Simulation summary

Formula & Symmetry & System & Theory & Remark & Result & measured \\
\hline
Au2Ag3 & - & (100) film, about 10 Å thick, with Zn for the outermost Ag & HSEsol & - & density of states within about 0.2 eV of the Fermi energy 0.297 states/eV per atom & - \\
Cu$_8$Ca$_2$Sb$_3$As & Amm2 & - & PET-OMat-S (machine-learned potential) & - & bulk modulus 77 GPa & - \\
Zn$_4$AuPtLa$_2$ & Amm2 & Pt$_{\mathrm{La}}$[0] defect (next to 3 Au and 10 Zn), 32-atom simulation cell & HSE06 & - & density of states within about 0.4 eV of the Fermi energy 0.436 states/eV per atom & - \\
BiF$_3$ (100) surface & Pnma & slab thickness = 13.0 Å & PBEsol & - & surface energy 0.5 J/m2 & - \\
RhCo$_3$Mg$_4$Si$_2$ & Amm2 & - & HSE06 & - & density of states within about 0.4 eV of the Fermi energy 0.326 states/eV per atom & - \\
AlGaSe$_3$ & Cmc2$_1$ & two-dimensional crystal, thickness of 3 layers & HSE06+D3 & - & E$_{vac}$ − E$_{CBM}$ 3.8 eV & - \\
HgS (100) surface & Pmmn & slab thickness = 6.3 Å & HSE06 & - & calculated band gap E$_g$ 1.7 eV & bulk HgS (red, P3121): band gap = 2.07 eV \\
Al$_2$CoTeO$_8$ & Cmmm & - & sX-LDA & doubtful & calculated maximum gap around the Fermi energy 1.001 eV & - \\
Na$_3$POS$_3$ & Cmc2$_1$ & Se$_{\mathrm{S}}$ defect (5-fold site), doped with 16.7% selenium & PBE0-1/3 & - & calculated maximum gap around the Fermi energy 5.076 eV; calculated E$_{gap}$ (HOMO-LUMO) 5.076 eV & - \\
Heusler SnPd$_2$Hf & - & - & r²SCAN & - & lattice parameter along the a axis 6.560 Å; density ρ 12.00 g/cc; avg. NN distance r$_{NN}$ 2.840 Å; min. internuclear distance 2.840 Å & a = 6.527 Å (cubic MnCu2Al-type full Heusler, 300 K, powder XRD) \\
HfTaSe & P4/nmm & - & rVV10 & - & lowest q = 0 optical phonon frequency ν$_{opt}$ (minus sign if imaginary) 51.67 cm⁻¹ & - \\
AuAgCu$_4$Y$_6$ & I4/mmm & - & PBEsol & doubtful & VRH shear modulus G 34.94 GPa; Hill-averaged Poisson ratio 0.311; longitudinal wave velocity of the polycrystalline aggregate 4.200 km s⁻¹; transverse acoustic velocity v$_T$ in polycrystalline form 2.200 km s⁻¹; Debye temperature from elastic wave velocities 265.8 K & - \\
CsHF$_2$ & C2/m & - & SevenNet-0 (machine-learned potential) & - & atomic volume 24 Å3/atom & - \\
NbSi & P213 & Ta substituting for Nb, 1 in 16 & PBEsol & - & density of states within about 0.4 eV of the Fermi energy 0.501 states/eV per atom & - \\
Hg$_6$SSe$_2$Te$_3$ & P1 & - & HSE06 & - & calculated E$_{gap}$ (HOMO-LUMO) 0.022 eV & - \\
CoLaC$_2$ (010) surface & Cc & slab thickness = 13.5 Å & r²SCAN & - & avg. NN distance r$_{NN}$ 1.826 Å; distance between the top and bottom atomic planes of the slab 11.96 Å; min. internuclear distance 1.339 Å & - \\
BiAgCaSr & F$\bar{4}$3m & Ag$_{\mathrm{Ca}}$[0] defect, 32-atom host supercell, chemical potentials taken from the elemental phases & PBEsol & - & ΔE$_f$ 1.9 eV & - \\
AuCaAs (11$\bar{2}$0) surface & P$\bar{6}$m2 & slab thickness = 19.5 Å & r²SCAN & - & surface energy 0.8 J/m2 & - \\
Ni$_2$PdZr$_2$ & - & film with its surfaces parallel to the (100) planes, ca. 10 Å thick, in the ordered crystal's own setting & r²SCAN & - & density of states within about 0.2 eV of the Fermi energy 0.681 states/eV per atom & - \\
Zn$_2$BeSSe$_2$ (100) surface & Imm2 & slab thickness = 7.6 Å & r²SCAN & - & ionization energy 6.0 eV & - \\
Ni$_2$CoFe & P$\bar{3}$m1 & - & PBEsol & without LO-TO splitting & ω$_{max}$(Γ) 298 cm⁻¹ & - \\
Ag$_2$CaBaSeTeF$_2$ & Imm2 & - & SevenNet-l3i5 (machine-learned potential) & - & ΔH$_f$ -2.0 eV/atom & - \\
barium manganese tungstate & I4/mmm & - & PBEsol+DMFT & not the ground state & largest long-lived d-shell local moment in the paramagnetic state 4.770 Bohr magnetons; largest instantaneous d-shell magnetic moment 4.793 Bohr magnetons & - \\
RuKTeO$_6$ (11$\bar{2}$0) surface & P312 & slab thickness = 5.2 Å & PBEsol & not the ground state; doubtful: the run may have ended in a false, metastable or unconverged electronic or spin state & electron work function 4.4 eV & - \\
VW4Ge2Si8 & Fmm2 & - & PBEsol & - & density of states within about 0.4 eV of the Fermi energy 0.244 states/eV per atom & - \\
ordered GaSe$_{0.25}$S$_{0.75}$ & Cm & - & rVV10 & - & electron effective mass m* 0.15 m₀ & - \\
VTa$_{17}$N$_9$ & Cm & - & HSE06 & - & density of states within about 0.4 eV of the Fermi energy 0.289 states/eV per atom & - \\
CoMnGe (10$\bar{1}$0) surface & P6$_3$/mmc & slab thickness = 13.9 Å & HISS & - & calculated band gap E$_g$ 0.0 eV & - \\
HgK$_2$Te$_2$ (001) surface & C2/m & slab thickness = 8.4 Å & HISS & - & E$_{vac}$ − E$_{CBM}$ 1.9 eV & - \\
Cu$_2$CaGeS$_4$ (100) surface & I$\bar{4}$2m & slab thickness = 5.8 Å & HSE06 & - & calculated lowest direct band-gap energy E$_{dir}$ 2.267 eV & - \\
Ni$_4$PdCo (11$\bar{2}$0) surface & P3m1 & slab thickness = 6.3 Å & r²SCAN & - & magnetic moment 0.9 μB per atom & - \\
Ni$_3$Mn & R$\bar{3}$m & - & HSE06 & - & calculated band gap E$_g$ 0.0 eV & Ni3Mn (ordered fcc, Pm-3m): band gap = 0 eV (metallic, no gap) \\